DFT results

When tetragonal scandium indium aluminum nitride Sc₂InAl₂N₅ in I4/mmm, tetragonal is calculated with optB88-vdW, the calculated band gap is 0.81 eV.
When NaSbS2 (alloy, Fm-3m) is measured, the smallest direct gap is 2.0 eV (film, optical absorption). When rhombohedral sodium antimony disulfide (NaSbS₂) in R-3m, rhombohedral is calculated with LDA (VWN), the calculated smallest direct gap is 1.143 eV.
We ran WC on TaW4Ru3 in Cmmm (on the lattice of TaW4Mo3) and found that its calculated band gap is 0.00 eV.
We ran PBE+D3(BJ) on monoclinic Bi₂Sb₂S₃Te₃ in Cm, monoclinic and found that its energy of formation is -0.26 eV/atom.
We ran PBE+D3(BJ) on hexagonal tungsten tin sulfide WSnS₄ in P-6m2, hexagonal ((0001) plane strained biaxially by +1.2%) and found that its lattice constant a is 3.402 Å, its lattice constant c is 11.92 Å, its density is 5.987 g/cm³, its mean distance to the nearest neighbour is 2.513 Å, its shortest distance from S to its first shell of neighbours is 2.468 Å and its longest distance from S to its first shell of neighbours is 2.557 Å.
We ran GFN1-xTB (tight binding) on AlGa3O6 in R3 and found that its volume is 10.3 Å³/atom.
We ran DFT (LDA) on monoclinic GaAl₃B₂As₆ in Cm, monoclinic ((001) plane strained biaxially by -1.5%) and found that its calculated band gap is 0.33 eV.
In experiments on La2O3 (C-form, Ia-3), the optical gap is 5.6 eV (film, onset of strong absorption, UV absorption edge). We ran DFT-HSE06 on hexagonal La2O3 in P-3m1 and found that its calculated smallest direct gap is 5.444 eV.
We ran MACE-MPA-0+D3(BJ) (machine-learned potential) on rhombohedral scandium yttrium aluminum oxide Sc₂YAlO₆ in R3, rhombohedral and found that its bulk modulus is 164 GPa.
When Ni2In-type rubidium sulphide is calculated with DFT-PBEsol, the calculated band gap is 2.06 eV.
When trigonal cesium rubidium tin fluoride CsRbSnF₆ in P3m1, trigonal ((10-10) plane strained biaxially by +1%) is calculated with DFT (LDA), the energy relative to the unstrained cell is 0.655 meV/atom and the mean in-plane stress, positive in tension is 0.647 GPa.
When trigonal beryllium zinc oxide BeZn₃O₄ in P3m1, trigonal is calculated with MACE-MPA-0+D3(BJ) (machine-learned potential), the volume is 10.9 Å³/atom.
We ran DFT-PBE on BiScO3 in R3m and found that its density is 6.644 g/cm³, its mean distance to the nearest neighbour is 2.063 Å, its lattice constant a is 5.884 Å, its lattice constant c is 7.549 Å and its mean distance from the Sc site to its 6 nearest neighbours is 2.140 Å.
We ran PET-OMat-S (machine-learned potential) on PdRuSi2 in P21/m and found that its volume is 14.3 Å³/atom.
We ran MACE-MPA-0+D3(BJ) (machine-learned potential) on trigonal CuSbPBr in P3m1, trigonal and found that its elastic constant C44 is 13.77 GPa and its Poisson's ratio (Hill average) is 0.358.
When a 2D sheet of GeSSe (-1.5% in-plane biaxial strain) is calculated with DFT-HSE06 (remark: doubtful), the ionization energy is 6.31 eV.